DFT results

| crystal | symmetry | case | theory | remark | result | measured |
|---|---|---|---|---|---|---|
| NbTiC | R3m | - | DFT-r2SCAN | - | unit-cell parameter a 3.114 Å; lattice parameter c 14.65 Å; mass density 6.186 g/cm³; mean nearest-neighbour (NN) spacing 2.133 Å | - |
| δ-HfN | - | - | DFT-r2SCAN | - | D(E) averaged from about 0.4 eV below to about 0.4 eV above EF 0.293 states/eV per atom | - |
| zinc-blende ZnSe | F-43m | ε_[111] = +2%, uniaxial | PBEsol on HSE06 bands + spin-orbit coupling | - | spherically averaged electron mobility μn (300 K) 773.0 cm2/V·s; electron mobility parallel to the applied stress at room temperature 791.5 cm2/V·s; mean transverse electron mobility (⊥ to the loading axis, 300 K) 763.7 cm2/V·s; Tr(μh)/3 at room temperature 94.40 cm2/V·s; hole mobility along the stress direction at room temperature 44.42 cm2/V·s; average hole mobility perpendicular to the stress at room temperature 119.4 cm2/V·s | unstrained ZnSe (F-43m): electron mobility = 0.053 m²/(V s) (300 K), hole mobility = 28 cm²/(V s) (298 K) |
| wurtzite BP | - | - | DFT-PBEsol | - | K0 170 GPa | BP (zinc blende, F-43m): bulk modulus = 173 GPa (elastic measurements) |
| cubic ZnTe | - | -1.5% (110) biaxial strain | DFT-PBEsol | - | hole eff. mass (directional harmonic avg.) 0.197 m_e; Voigt–Reuss–Hill shear modulus 24.21 GPa; VRH-averaged elastic modulus E 63.50 GPa; E_strained − E_unstrained 4.809 meV atom⁻¹; Poisson's ratio (Voigt–Reuss–Hill average) 0.311 | unstrained ZnTe (F-43m): shear modulus = 23.5 GPa, Poisson's ratio = 0.31; unstrained ZnTe (zinc blende, F-43m): hole mass = 0.6 m_e (single value); unstrained ZnTe (zincblende, F-43m): Young's modulus = 64 GPa (isotropic polycrystal average) |
| NaNCO | R3m | (0001) in-plane biaxial strain of +1.5%, no out-of-plane cell relaxation | DFT-r2SCAN | - | hole eff. mass (directional harmonic avg.) 2.424 m_e; E_strained − E_unstrained 0.706 meV atom⁻¹; average in-plane stress (tensile positive) 0.802 GPa | - |
| TaZrC2 | P-6m2 | - | DFT-PBEsol | - | D(E) averaged from about 0.2 eV below to about 0.2 eV above EF 0.513 states/eV per atom; average electron speed at the Fermi level 4.378 10⁵ m/s; Drude plasma energy ħω_p averaged over directions 5.449 eV; ħω_p,ab 5.010 eV; intraband plasma energy for polarisation parallel to the c axis 6.233 eV; orientationally averaged ρλ figure of merit 8.948 10⁻¹⁶ Ω m² | - |
| W2Ta | P-3m1 | - | DFT-r2SCAN | - | (ρλ)_ab 9.120 10⁻¹⁶ Ω m²; ρλ along the c-axis 9.011 10⁻¹⁶ Ω m² | - |
| GaBPSb | P3m1 | - | DFT-PBEsol | - | calculated minimum direct energy gap 0.838 eV | - |
| BaCuSF | P4/nmm | - | DFT-PBEsol | without LO-TO splitting | maximum zone-center phonon frequency (no LO-TO splitting) 298 1/cm | - |
| TiSb2 | I4/mcm | - | DFT-PBEsol | - | calculated VBM–CBM gap 0.0 eV | - |
| InGa2P3 | P3m1 | - | DFT-PBEsol | - | hole eff. mass (directional harmonic avg.) 0.195 m_e; Voigt–Reuss–Hill shear modulus 43.62 GPa; VRH-averaged elastic modulus E 110.0 GPa; second-order elastic constant C11 140.4 GPa; second-order elastic constant C12 46.28 GPa | - |
| β-Pd3Mg | Pm-3m | - | LDA+SOC | - | E_form -0.5 eV atom⁻¹ | - |
| ZnMgSe2 | R-3m | -1% (0001) biaxial strain | WC | - | calculated VBM–CBM gap 0.3 eV | - |
| AlInSb2 | R3m | - | DFT-PBEsol | without LO-TO splitting | maximum zone-center phonon frequency (no LO-TO splitting) 307 1/cm | - |
| RbCs2I3 | P-3m1 | - | r2SCAN+D3(BJ) | - | mixing energy relative to CsI and RbI in the Pm-3m structure 5.961 meV atom⁻¹ | - |
| hexagonal diamond Si | P6_3/mmc | ε_[11-20] = +1.6%, uniaxial | DFT-PBEsol | - | lowest zone-center optical phonon frequency (negative if imaginary) 93.91 1/cm | - |
| BN | F-43m | at 10 GPa | DFT-PBEsol | - | unit-cell parameter a 3.578 Å; mass density 3.598 g/cm³; mean nearest-neighbour (NN) spacing 1.549 Å; shortest B nearest-neighbour distance 1.549 Å; first-shell B bond distance (max.) 1.549 Å; volume change -2.441 % | BN (cubic (c-BN), F-43m) at ambient pressure: density = 3.49 g/cm³; BN (cubic, F-43m) at ambient pressure: a = 3.6 Å |
| RbCsH2 | P4/mmm | - | DFT (LDA) | - | calculated VBM–CBM gap 1.6 eV | - |
| L12 Pd3Ti | Pm-3m | - | DFT (LDA) | - | average electron speed at the Fermi level 2.577 10⁵ m/s | - |
| Al3Ti | P4/mmm | - | EAM (force field) | - | cell volume per atom 17 Å^3/atom | - |
| InBPSb | R3m | -1.5% (0001) biaxial strain | PET-OMat-S (machine-learned potential) | - | E_strained − E_unstrained 4.671 meV atom⁻¹; average in-plane stress (tensile positive) -2.309 GPa | - |
| CaC2 | I4/mmm | - | DFT-PBE | - | cell volume per atom 16 Å^3/atom | CaC2 (P-1): volume = 16.32 Å³/atom (diffraction) |
| Rh2CaSi2 | I4/mmm | - | DFT-PBEsol | - | D(E) averaged from about 0.2 eV below to about 0.2 eV above EF 0.315 states/eV per atom; Voigt–Reuss–Hill shear modulus 82.39 GPa; VRH-averaged elastic modulus E 205.2 GPa; second-order elastic constant C11 245.7 GPa; second-order elastic constant C12 107.6 GPa; second-order elastic constant C13 76.44 GPa | - |